{"compound": "α-stannous oxide", "space_group": "P4/nmm, No. 129", "system": "N replacing O, 25% N", "method": "LDA+SOC", "density of states within about 0.4 eV of the Fermi level [states/eV per atom]": 0.194}
{"compound": "lead(II) sulfide", "space_group": "P6_3mc, No. 186", "system": "(10-10) face, 14.2 Å film", "method": "HSE", "calculated band gap [eV]": 1.12, "experiment": "bulk PbS (Fm-3m): band gap = 0.41 eV (bulk)"}
{"compound": "ZrO2", "space_group": "Pca21", "system": "(100) surface, 5.3 Å film", "method": "GGA-PBE", "remark": "doubtful: the cells may differ in a second way, such as a distortion that only some of them made, so their differences needn't come from the stated change", "ionization potential [eV]": 7.31}
{"compound": "Si", "space_group": "Ia-3", "system": "(110) surface, 9.3 Å film, hydrogen-capped", "method": "GGA-PBEsol", "surface energy relative to the bulk and H2 molecules [J/m²]": 0.168}
{"compound": "CuNbO3", "space_group": "C2/m", "method": "HSE", "calculated smallest direct gap [eV]": 2.353, "experiment": "CuNbO3 (Pc): band gap = 1.57 eV (powder, diffuse reflectance)"}
{"compound": "Li2AgIn", "space_group": "F-43m", "system": "(110) surface, 9.2 Å film", "method": "GGA-PBEsol", "mean distance to the nearest neighbour [Å]": 2.736, "distance between the film's outermost nuclei [Å]": 7.254, "shortest distance between two atoms [Å]": 2.699}
{"compound": "layered hexagonal aluminum nitride", "space_group": "P6_3/mmc, No. 194", "system": "neutral N vacancy defect, 32-atom cell, N-rich", "method": "MACE-MPA-0 (machine-learned potential)", "defect formation energy [eV]": 4.27}
{"compound": "ordered In0.375Ga0.375Al0.25P", "space_group": "C2, No. 5", "method": "GGA-PBEsol", "mean electron mass [electron masses]": 0.11}
{"compound": "Mn2AlSb", "space_group": "P21", "method": "SevenNet-0 (machine-learned potential)", "energy of formation [eV per atom]": -0.05}
{"compound": "TiPt3SSe7", "space_group": "Pm", "system": "neutral Pt vacancy (next to 2 S and 4 Se), 24-atom cell, from the pure elements", "method": "r²SCAN+rVV10", "remark": "doubtful: it includes the strain energy of another functional's geometry", "defect formation energy [eV]": 3.37}
{"compound": "Si6CN7", "space_group": "P1, No. 1", "system": "middle pair", "method": "PW91", "remark": "doubtful", "net spin moment of the cell [μB]": 2}
{"compound": "gallium(III) arsenide", "system": "thin (110)-oriented layer, about 8 Å thick, with Sb for the outermost As", "method": "GGA-PBE", "electron affinity [eV]": 3.82}